Calculated properties

At the r²SCAN, against HSE06's band edges level, interstitial Zn in AlTaO4 in C2/m shows a defect donor level below the conduction band edge of 1.76 eV and a depth of the defect's deepest level from the nearer band edge of 1.76 eV. According to r²SCAN, BaCs2Nb2O7 in Fmm2 has a ρ of 5.79 g/cc, an energy above the convex hull of competing phases of -7 meV per atom and a cohesive energy Ec of 5.85 eV atom⁻¹. At the r²SCAN level, Ni6AlGe in Fm-3m shows a maximum on-site magnetic moment of 0.25 μB, a magnetization of 0.16 T, an unsigned degree of spin polarisation at EF of 67 % and an energy gain of the FM state over the most stable alternative spin configuration of 11 meV per magnetic atom. At the r²SCAN level, CCe2Si2W2 in C2/m shows a bulk modulus K of 124 GPa. According to r²SCANh, O48Sc11W12Zn in P1 has a ρ of 7.10 g/cc and an energy above the convex hull of competing phases of 35 meV per atom. At the r²SCAN+rVV10 level, InLiS2 in R-3m shows a mean atomic volume of 18.5 Å³/atom. Measurements on InLiS2 (Pna21) find a volume of 22.43 Å³/atom (diffraction). At the HSEsol level, AuCu7In8Te16 in I-4 shows a mean atomic volume of 29.8 Å³/atom. At the r²SCAN level, CaIr2Ta2 in I4/mmm shows a bulk modulus K of 163 GPa. At the r²SCAN level, Ba3Lu4O9 in R3 shows a mean atomic volume of 16.1 Å³/atom. When it is measured, the volume is 16.24 Å³/atom (diffraction). At the HSE06 level, Ho2PbTe4 in P2/m (remark: 4f levels left out) shows a theoretical minimum direct band gap of 1.77 eV and a bandgap calculated with spin–orbit coupling (SOC) of 1.32 eV. At the r²SCAN level, Cd2CeIr in Cmcm (remark: the magnetic order is undecided) shows a maximum on-site magnetic moment of 0.54 μB, a magnetization of 0.00 T, an unsigned degree of spin polarisation at EF of 0.00 % and an energy gain of the FM state over the most stable alternative spin configuration of -4 meV per magnetic atom. At the GGA-PBEsol level, the (231) facet of GeIrTi in Ima2 shows a surface energy per unit area of 1.75 J/m2. At the r²SCAN+rVV10 level, the (13-41) surface of Cs4SrSn3Se9 in R3 (remark: perhaps lowered by a distortion) shows a surface energy per unit area of 0.43 J/m2. At the rev-vdW-DF2 level, As2Bi4S3 in P-3m1 shows a ρ of 7.51 g/cc and an energy above the convex hull of competing phases of 50 meV per atom. At the the study of doping limits (r²SCAN+rVV10, against HSE06's band edges) level, Se3ThTl2 in P21/m shows an n-type doping limit below the conduction band minimum of 0.58 eV and an EF − EV at the p-type doping limit of -0.11 eV. At the HSE06 level, orthorhombic CaO3Ti shows a theoretical band gap of 3.92 eV. In experiments on CaO3Ti (Pnma), the band gap is 3.5 eV (powder).